Simulation summary

[r2SCAN] ordered Ge0.75Si0.25O2 (P2/m), (100) in-plane biaxial strain of -1%: CBM effective mass = 0.33 m_e
[PBEsol] Pb2Mg2Ba (P4/nmm), (001) in-plane biaxial strain of +0.75%: strain energy per atom = 0.569 meV/atom, average in-plane stress (tensile positive) = 0.424 GPa
[HSEsol] GeSb2Se4 (R-3m): computed Eg = 0.00 eV
[SCAN] ordered PbS0.25Se0.75 (P-6m2): volume = 34.7 Å³ per atom
[PBEsol] CsSnI2Br perovskite (P4/mmm), -1.5% uniaxial strain along [100]: min. optical phonon freq. at Γ (imag. as negative) = -104.1 1/cm
[PBE] TaNb2P3 (Immm): electronic density of states near the Fermi level (within about 0.2 eV) = 0.654 states/eV per atom
[PBE] Sr2NaAsCl2 (P-6m2): computed Eg = 0.20 eV
[MACE-MPA-0+D3(BJ) (machine-learned potential)] Al2AgCuSe4 (I-4), (001) in-plane biaxial strain of -2%: volume = 22.6 Å³ per atom
[PBE] Ta3Mo5Si8 (Pmm2): electronic density of states near the Fermi level (within about 0.4 eV) = 0.512 states/eV per atom
[PBEsol] ordered YScAl0.5In0.5N3 (P2/m): CBM effective mass = 0.36 m_e
[revPBE] cesium peroxide (Immm): volume = 30.0 Å³ per atom; vs measured: volume 26.11 Å³/atom (diffraction)
[rev-vdW-DF2] TaCrTe4 (P2/m), uniaxial strain ε = -2% along [010]: computed Eg = 0.00 eV